First-principles data

Task: estimate the LDA result for SiGe (P63/mmc, hexagonal).
Answer: formation energy 0.35 eV/atom

Task: estimate the LDA result for LiCNS (P63mc, hexagonal) (remark: doubtful).
Answer: mean electron effective mass 0.82 m_e

Q: What does B3LYP give for SnSiC2 (P63mc, hexagonal) (-1% uniaxial strain parallel to [0001]) (remark: doubtful: it includes the strain energy of another functional's geometry)?
A: The energy relative to the unstrained cell is 1.961 meV/atom.

Q: What does r2SCAN give for ZrHf2O6 (Immm, orthorhombic) (remark: without LO-TO splitting)?
A: The highest zone-center phonon frequency is 675 cm-1.

Q: What does Stillinger-Weber (force field) give for Zn5S3Se2 (Cm, monoclinic)?
A: The volume is 21.2 Å³/atom.

Q: What does r2SCAN give for SiC2 (P-3m1) (-1% biaxial strain in the (0001) plane)?
A: The energy relative to the unstrained cell is 3.754 meV/atom and the mean in-plane stress, positive in tension is -6.258 GPa.

Task: estimate the PBE result for Pb4SeSTe2 (P2/m, monoclinic) (remark: doubtful).
Answer: mean electron effective mass 0.12 m_e

Q: What does PET-MAD-S 1.6 (machine-learned potential) give for zinc germanium arsenide (ZnGeAs2) (R3m, rhombohedral)?
A: The volume is 22.8 Å³/atom.
Experiment gives ZnGeAs2 (I-42d) a volume of 22.40 Å³/atom (diffraction).

Task: estimate the PET-MAD-S 1.6 (machine-learned potential) result for CuAgCd (Imma, orthorhombic).
Answer: bulk modulus 89 GPa

Task: estimate the PET-OMAD-S (machine-learned potential) result for ZrTiN2 (P-6m2) (+1.5% biaxial strain in the (0001) plane, other dimensions held) (remark: without LO-TO splitting).
Answer: highest zone-center phonon frequency 657 cm-1

Q: What does HSEsol give for a sheet of Sn2Ge2SSe3 (-0.5% biaxial strain in its plane)?
A: The calculated band gap is 1.26 eV.

Q: What does PBEsol give for TaGe (Pm, monoclinic)?
A: The density is 12.09 g/cm³, the mean distance to the nearest neighbour is 2.671 Å, the lattice constant a is 7.992 Å, the lattice constant b is 2.854 Å, the lattice constant c is 9.390 Å and the β of the conventional cell is 102.7 °.

Task: estimate the r2SCAN result for Pb2TiRuO6 (I4/m) (-1.6% uniaxial strain along [001]).
Answer: lattice constant a 5.593 Å, lattice constant c 7.787 Å, density 8.991 g/cm³, mean distance to the nearest neighbour 2.101 Å, shortest distance from O to its first shell of neighbours 1.934 Å and longest distance from O to its first shell of neighbours 1.988 Å

Task: estimate the SevenNet-0 (machine-learned potential) result for Al7P3As2Sb2 (R3m, rhombohedral) (under biaxial strain of -4.5% in the (0001) plane).
Answer: volume 22.6 Å³/atom

Q: What does revPBE+D3(BJ) give for SiSn (R3m, rhombohedral) (-0.75% uniaxial strain parallel to [11-20])?
A: The density of states within about 0.2 eV of the Fermi level is 0.109 states/eV per atom.

Task: estimate the LDA result for BeAl (R-3m).
Answer: volume 12.5 Å³/atom